{"compound": "Fe3Cr2O6", "space_group": "P-1", "method": "r2SCAN+U", "crystallographic density Dx [g/cm3]": 5.34, "E_compound − E_competing phases [meV atom⁻¹]": 99}
{"compound": "K2MgPdF6", "space_group": "Pmma", "method": "DFT (r2SCAN)", "enthalpy of formation [eV per atom]": -2.80}
{"compound": "TaNbOs", "space_group": "I4mm", "method": "DFT (r2SCAN)", "net spin moment [μB/atom]": 0.00}
{"compound": "Ba2LaOsO6", "space_group": "C2/m", "method": "DFT (r2SCAN)", "highest magnetic moment on any atom [μB]": 1.37, "saturation magnetic polarisation Js [T]": 0.00, "ferromagnetic stabilization energy relative to the lowest competing magnetic order [meV per magnetic atom]": -48}
{"compound": "ReGa2Ge", "space_group": "P42/mnm", "method": "DFT-PBE", "net spin moment [μB/atom]": 0.00}
{"compound": "TaCo3Ir", "space_group": "Cmmm", "system": "transition: Curie", "method": "PBE force theorem, mean field", "TC (MFA, magnetic force theorem) [K]": 939}
{"compound": "TiWMoOs", "space_group": "F-43m", "method": "DFT (r2SCAN)", "net spin moment [μB/atom]": 0.00}
{"compound": "KRhO2", "space_group": "R-3m", "method": "r2SCAN+rVV10", "net spin moment [μB/atom]": 0.00}
{"compound": "PaUO5", "space_group": "Ima2", "method": "r2SCAN+rVV10", "enthalpy of formation [eV per atom]": -3.67}
{"compound": "NaAuSe", "space_group": "I4/m", "method": "DFT (r2SCAN)", "net spin moment [μB/atom]": 0.00}
{"compound": "Ge3VO7(OH)", "space_group": "Pm", "method": "DFT (r2SCAN)", "enthalpy of formation [eV per atom]": -1.84}
{"compound": "cotunnite-type tin(II) chloride", "experimental value": "band gap 3.9 eV (300 K, diffuse reflectance)", "method": "hybrid DFT (HSE06)", "theoretical minimum direct band gap [eV]": 4.22}